{"compound": "Y3GaO6", "space_group": "Cmc21", "method": "HSE06", "calculated energy gap [eV]": 5.44, "measured": "band gap = 5.49 eV (powder, UV-visible absorption)"}
{"compound": "grattarolaite (Fe3O3(PO4))", "space_group": "R3m", "method": "r²SCAN+U", "net magnetization [μB per atom]": 0.00}
{"compound": "SnNi5Se2", "space_group": "No. 139", "method": "r2SCAN", "average volume per atom [Å^3/atom]": 15.8}
{"compound": "AlCuSeS", "space_group": "No. 24", "method": "r2SCAN", "E_form [eV atom⁻¹]": -0.86}
{"compound": "InSbSe", "space_group": "No. 62", "system": "(1 0 1) surface plane", "method": "r²SCAN+rVV10", "ionisation energy [eV]": 5.25}
{"compound": "Ni3Co4", "space_group": "No. 146", "system": "(0001) surface plane", "method": "r²SCAN+rVV10", "surface energy per unit area [J m-2]": 2.60}
{"compound": "Bi2GaBa", "space_group": "No. 139", "method": "r2SCAN", "bulk modulus B0 [GPa]": 29}
{"compound": "Cu2La4O", "space_group": "No. 12", "system": "(0 0 1) surface plane", "method": "r²SCAN+rVV10", "surface energy per unit area [J m-2]": 1.08}
{"compound": "CsCl-type ZnRh", "method": "r2SCAN", "shear elastic modulus [GPa]": 84, "modulus of elasticity in tension [GPa]": 221}
{"compound": "BaCaMgP2", "space_group": "Cmc21", "system": "pair: Ba Ca", "method": "PET-MAD, in a cluster expansion on structures that the potential relaxed and DFT didn't", "remark": "or higher", "onset temperature of the fully disordered phase (ML-potential cluster expansion) [K]": 4000}
{"compound": "Na4TeO5", "space_group": "No. 2", "method": "r2SCAN", "shear elastic modulus [GPa]": 45, "modulus of elasticity in tension [GPa]": 110}
{"compound": "TcMo2Se4", "space_group": "No. 2", "method": "Boltzmann equation in r²SCAN+rVV10", "r2SCAN BTE coherent share of κ_lat at room temperature [%]": 0.96, "mean relative spectral width of the phonon modes at room temperature from Boltzmann transport theory at the r²SCAN level [%]": 0.74}